Computed values

When CaCl2 (Pnnm) is measured, the static permittivity is 10.5 (deformed rutile). We ran r2SCAN and r2SCAN+rVV10 on hydrophilite (CaCl2) and found that its static dielectric constant ε0 is 6.5.

We ran r2SCAN on Sr3Hf2O7 [Ccce] and found that its formation energy relative to the convex hull is 11 meV atom⁻¹, its cohesion energy is 6.69 eV per atom, its crystal density is 6.96 g/cm3 and its formation energy with SOC is -3.526 eV per atom.

We ran r2SCAN on KAg2AsO4 [I-42m] and found that its average electronic contribution to the dielectric constant is 3.76.

As measured, Ag3SnP7 (P21/m) has a thermal conductivity of 1.5 W/(m K) (polycrystal, 295 K, less the electrons' part, lattice part of the measured thermal conductivity). When Ag3SnP7 [P21/m] (300 K) is calculated with r2SCAN, the lattice thermal conductivity κL is 2.9 W/m·K, the lattice thermal conductivity κl in the absence of isotopic disorder is 2.9 W/m·K, the lattice thermal conductivity including grain-boundary scattering (100 nm grains) is 1.6 W/m·K, the thermal diffusivity due to phonons is 1.6 mm²/s, the CV is 1.81 MJ/(m³ K) and the heat-capacity-weighted anharmonic linewidth-to-frequency ratio in percent is 1.6.

When mobile electrons in Ca2ZnPN [P21/m] is calculated with HSE06 + spin-orbit coupling, the S (900 K, doping 1e+18 cm⁻³) is -750 μV/K, the S (900 K, doping 1e+19 cm⁻³) is -552 μV/K, the S (900 K, doping 1e+20 cm⁻³) is -355 μV/K and the S (900 K, doping 1e+21 cm⁻³) is -165 μV/K.

When RbLiCe2S4 [Cmcm] (300 K) is calculated with r2SCAN+rVV10, the lattice thermal conductivity κL is 2.7 W/m·K, the lattice thermal conductivity κl in the absence of isotopic disorder is 2.7 W/m·K, the lattice thermal conductivity including grain-boundary scattering (100 nm grains) is 1.8 W/m·K, the thermal diffusivity due to phonons is 1.8 mm²/s, the CV is 1.46 MJ/(m³ K) and the heat-capacity-weighted anharmonic linewidth-to-frequency ratio in percent is 1.9.

We ran r2SCAN+U on rhombohedral FeF3 [R-3c] (600 K) and found that its heat-carrier mean free path (median) is 4.1 nm, its median group velocity vg of the heat carriers is 3.0 km/s and its median τ of heat-carrying phonons is 1.5 ps.

We ran HSE06 + spin-orbit coupling on holes in m-MgB12C2 and found that its S (600 K, doping 1e+18 cm⁻³) is 678 μV/K, its S (600 K, doping 1e+19 cm⁻³) is 480 μV/K, its S (600 K, doping 1e+20 cm⁻³) is 287 μV/K and its S (600 K, doping 1e+21 cm⁻³) is 121 μV/K.

We ran r2SCAN on Ba3LaIrO6 [R-3c] (600 K) and found that its lattice thermal conductivity κL is 2.2 W/m·K, its lattice thermal conductivity κl in the absence of isotopic disorder is 2.2 W/m·K, its lattice thermal conductivity including grain-boundary scattering (100 nm grains) is 1.9 W/m·K, its thermal diffusivity due to phonons is 0.93 mm²/s, its CV is 2.37 MJ/(m³ K) and its heat-capacity-weighted anharmonic linewidth-to-frequency ratio in percent is 4.7.

We ran HSE06 + spin-orbit coupling on mobile electrons in ordered Hf0.5Ti0.5O2 [I-4m2] and found that its S (600 K, doping 1e+18 cm⁻³) is -636 μV/K, its S (600 K, doping 1e+19 cm⁻³) is -438 μV/K, its S (600 K, doping 1e+20 cm⁻³) is -243 μV/K and its S (600 K, doping 1e+21 cm⁻³) is -69 μV/K.

We ran r2SCAN on wurtzite-stannite Cu2MgSiSe4 and found that its percent expansion of the a axis for 1% volume expansion is 0.33, its percent change in lattice parameter b per 1% change in volume is 0.37 and its percent expansion of the c axis for 1% volume expansion is 0.29.

We ran r2SCAN on AgAuF6 [P312] (at 300 K) and found that its third-order force as a percentage of the second-order force for classical thermal displacements is 20, its percent 4-phonon contribution to τ⁻¹ of heat-carrying phonons is 30 and its wave-like tunneling share of κL in percent is 21.